First-principles data

## TiBaO₂S (#25), ε_biax = -2.4% in the (010) plane
MACE-MPA-0+D3(BJ) (machine-learned potential) results
volume: 16.9 Å³ per atom

## Sc₂LaSbO₆ (#155)
GGA-PBE results
volume: 13.4 Å³ per atom

## ordered BaZr₀.₅Ti₀.₅O₃ (#225), ε_biax = +1.5% in the (001) plane
PET-OMat-S (machine-learned potential) results
volume: 14.4 Å³ per atom

## SnHfO4 (I41/a)
MACE-MPA-0 (machine-learned potential) results
volume: 11.6 Å³ per atom

## ordered Cd₀.₄Zn₀.₆S₀.₆Se₀.₄ (#160), [0001] axis strained uniaxially by -3%
Stillinger-Weber (force field) results
volume: 22.6 Å³ per atom

## intermetallic Ag₃Cu₂NiIn₂ (#38)
PET-OMat-S (machine-learned potential) results
volume: 16.4 Å³ per atom

## ordered Sn₀.₅Ge₀.₅S₀.₅Se₀.₅ (#11), ε_biax = -0.5% in the (001) plane
rev-vdW-DF2 results
volume: 23.9 Å³ per atom

## manganese nickel phosphide MnNiP (#189)
PET-OMat-S (machine-learned potential) results
volume: 11.3 Å³ per atom

## GaMo₂C MAX phase, ε_biax = +1.5% in the (0001) plane
GGA-PBEsol results
volume: 13.2 Å³ per atom

## β-quartz SiO₂, ε_biax = -1% in the (0001) plane
Vashishta (force field) results
volume: 13.2 Å³ per atom
observed: unstrained SiO2 (P6222): volume 13.23 Å³/atom (diffraction)

## sodium scandium telluride NaScTe₂ (#140)
GGA-PBEsol results
volume: 29.8 Å³ per atom

## hafnium nitride Hf₃N₂ (#160)
GGA-PBE results
volume: 14.0 Å³ per atom